## tetragonal NbAl3(213) surface (I4/mmm), outer planes as cut: Al/Al/Al/Nb at depths of 0.0/0.4/0.7/1.1 Å, axes: 3.8 × 3.8 × 8.6 Å
RPBE//rev-vdW-DF2 results
remark: not checked against measurements
workfunction: 4.15 eV

## orthorhombic RhSi(102) surface (Pnma), outer planes as cut: Rh/Si/RhSi/Si at depths of 0.0/0.1/0.5/0.8 Å, axes: 5.6 × 3.1 × 6.4 Å
RPBE//rev-vdW-DF2 results
remark: not checked against measurements
workfunction: 4.67 eV

## NbSi2 (P6422), (11-21) surface, outer planes as cut: NbSi/Si/Si/NbSi at depths of 0.0/0.1/1.5/1.6 Å
r2SCAN+rVV10//rev-vdW-DF2 results
remark: not checked against measurements
workfunction: 4.30 eV
observed: NbSi2 (P6222): work function = 4.2 eV

## VSi2 (P6222), (11-20) surface, outer planes as cut: V2Si2/Si2/VSi2/V2Si4 at depths of 0.0/0.1/1.2/2.3 Å
RPBE//rev-vdW-DF2 results
remark: not checked against measurements
workfunction: 4.14 eV
observed: VSi2 (P6222): work function = 3.2 eV (298 K)

## orthorhombic IrSi(201) surface (Pnma), outer planes as cut: Si/Ir/IrSi/IrSi at depths of 0.0/0.4/0.6/1.6 Å, axes: 5.6 × 3.3 × 6.3 Å
r2SCAN+rVV10//rev-vdW-DF2 results
remark: not checked against measurements
workfunction: 4.86 eV
observed: IrSi (Pnma): work function = 5.08 eV (photoemission in UHV)

## CoSi2(113) surface, fluorite structure, unreconstructed, terrace ending in a whole Si-Co-Si layer, vicinal to (111), second lowest-energy edge termination in PBEsol at midway chemical potentials, whose least coordinated atom is Si with 5 neighbours, stoichiometric
DFT-PBEsol results
remark: not checked against measurements
workfunction: 4.96 eV

## NiSi2, (221) surface, fluorite structure, unreconstructed, terrace ending in a whole Si-Ni-Si layer, vicinal to (111), second lowest-energy edge termination in PBEsol at midway chemical potentials, whose least coordinated atom is Ni with 4 neighbours, with 1 fewer Si atom per period than the crystal and its terraces would have
DFT-PBEsol results
remark: not checked against measurements
workfunction: 4.71 eV

## Ru(0001) with Pd on 1/4 of the lattice sites of the first layer
DFT-PBEsol results
remark: the added element's arrangement is assumed
workfunction: 5.14 eV